r²SCAN gives rock-salt CdTe (Fm-3m) (+0.5% biaxial strain in the (001) plane) an average Fermi velocity of 4.530 10⁵ m/s, an E_strained − E_unstrained of 0.424 meV per atom and a mean in-plane stress (negative in compression) of 0.499 GPa.
rSCAN predicts that hexagonal TiGe (P63/mmc, no. 194) (remark: doubtful) has an average Fermi velocity of 3.102 10⁵ m/s.
optB88-vdW predicts that CsCl-type YZn has an average Fermi velocity of 2.881 10⁵ m/s.
PBEsol predicts that L12 LaPd3 (Pm-3m, no. 221) ((001) plane strained biaxially by -3%) has an average Fermi velocity of 7.107 10⁵ m/s, an E_strained − E_unstrained of 21.33 meV per atom and a mean in-plane stress (negative in compression) of -6.806 GPa.
LAK gives full-Heusler Co2FeAl an average Fermi velocity of 5.575 10⁵ m/s and a maximum site-projected spin moment of 2.957 μ_B. In experiments on CoFe0.5Al0.5 (Pm-3m), the ordered moment is 2.68 μB (film, 10 nm, for Fe, 300 K, XMCD sum rules).
PBE predicts that trigonal PbNbCSn (P3m1, no. 156) (remark: doubtful) has an average Fermi velocity of 4.234 10⁵ m/s.
LDA predicts that trigonal HfTe2 (P-3m1, no. 164) (remark: doubtful) has an average Fermi velocity of 5.200 10⁵ m/s.
PBE predicts that L12 Ni3Ge (using the Ni3Si cell parameters) has an average Fermi velocity of 1.646 10⁵ m/s, a maximum site-projected spin moment of 0.000 μ_B, a directionally averaged bare plasma frequency of 1.823 eV and a direction-averaged resistivity scaling figure of merit (ρ0λ) of 24.85 10⁻¹⁶ Ω m².
PBE+SOC gives cubic LuIn3 (Pm-3m, no. 221) (remark: doubtful) an average Fermi velocity of 7.029 10⁵ m/s.
PBEsol gives cubic HoN (Fm-3m, no. 225) an average Fermi velocity of 0.583 10⁵ m/s and a maximum site-projected spin moment of 3.844 μ_B. When it is measured, the ordered moment is 8.9 μB (rock salt, for Ho).
r²SCAN predicts that CuAu (P4/mmm) (on the lattice of CuIn) (remark: doubtful) has an average Fermi velocity of 9.630 10⁵ m/s.
PBE gives rhombohedral CdMnO2 (R-3m, no. 166) (under 10 GPa pressure) an average Fermi velocity of 2.434 10⁵ m/s and a maximum site-projected spin moment of 4.283 μ_B.